DFT results

cubic perovskite lead metastannate / PBE0@PBE / calculated minimum direct band gap: 5.057 eV; vs experimental value: PbSnO3 (Fd-3m): band gap = 2.8 eV (powder, UV-vis diffuse reflectance)
cubic Ni$_{21}$Ga$_2$B$_6$ in Fm$\bar{3}$m, no. 225 / DFT (PBE) / calculated lowest unoccupied minus highest occupied band energy on the Brillouin-zone sampling grid (can exceed the band gap, 0 if smaller than 0.1 eV): 0.00 eV
NbMoS4 in P-3m1, +1.6% biaxial strain in the (0001) plane / optB88-vdW (remark: doubtful: the average over energy may be far from the value at the Fermi level itself, and can even change the other way) / electronic DOS in a window of about ±0.4 eV centered on the Fermi energy: 0.365 states/eV per atom
rhombohedral CuInSSe in R3m, no. 160, -0.5% [11$\bar{2}$0] uniaxial strain / PET-MAD-S 1.6 (machine-learned potential) / volume per atom: 22.6 Å³ per atom
rhombohedral PbSi$_4$C$_2$Ge$_3$ in R3m, no. 160, under biaxial strain of +2.4% in the (0001) plane, other dimensions fixed / rev-vdW-DF2 / electronic DOS in a window of about ±0.2 eV centered on the Fermi energy: 0.202 states/eV per atom / strain energy: 11.29 meV atom⁻¹ / half-trace of the in-plane stress tensor (compression negative): 4.195 GPa
orthorhombic In$_5$Sc$_3$N$_8$ in Cmm2, no. 35 / DFT-LDA (remark: doubtful: it includes the strain energy of another functional's geometry) / formation energy from the elements: -1.01 eV atom⁻¹
W$_2$Mo$_2$S$_5$Se$_3$, isolated sheet, +1.2% in-plane uniaxial strain perpendicular to the shortest lattice vector / DFT (PBEsol) / calculated minimum direct band gap: 1.702 eV
orthorhombic Pt$_3$Ni$_3$Si$_2$ in Pmmm, no. 47 / PET-OMat-S (machine-learned potential) / formation energy from the elements: -0.41 eV atom⁻¹
monoclinic CoNi$_3$Si$_8$ in C2/m, no. 12 / r2SCAN meta-GGA / electronic DOS in a window of about ±0.4 eV centered on the Fermi energy: 0.184 states/eV per atom
PbSn4S5 in I4/mmm, +2% uniaxial strain along [001] / MACE-MPA-0 (machine-learned potential) / volume per atom: 25.9 Å³ per atom
monoclinic GeSi$_6$C in Pm, no. 6, +2.4% [010] uniaxial strain / GFN1-xTB (tight binding) / volume per atom: 19.4 Å³ per atom
Cs3AuTe in P63/mmc, at 1 GPa / DFT (PBEsol) / volume change: -12.18 %
tetragonal PbSn$_4$Se$_5$ in I4/mmm, no. 139, +1.2% [100] uniaxial strain / DFT (PBE) / volume per atom: 28.4 Å³ per atom
BaFe2P2 in I4/mmm, at 10 GPa / DFT (PBEsol) / lattice parameter a: 3.723 angstrom / unit-cell parameter c: 11.51 angstrom / crystallographic density D$_x$: 6.473 g/cm^3 / mean distance to the closest neighbouring atom: 2.363 angstrom / shortest Ba nearest-neighbour distance: 3.180 angstrom / distance from barium to the furthest atom in its first coordination sphere: 3.971 angstrom; vs experimental value: BaFe2P2 (I4/mmm) at ambient pressure: a = 3.844 Å (single crystal, single-crystal X-ray diffraction)
cubic cadmium fluoride / DFT (PBEsol) / formation energy from the elements: -2.17 eV atom⁻¹; vs experimental value: formation enthalpy = -700.4 kJ/mol (C1 (fluorite), 298.15 K)
monoclinic Ta$_2$Nb$_4$AsP$_5$ in Cm, no. 8 / DFT-LDA (remark: doubtful: it includes the strain energy of another functional's geometry) / formation energy from the elements: -1.00 eV atom⁻¹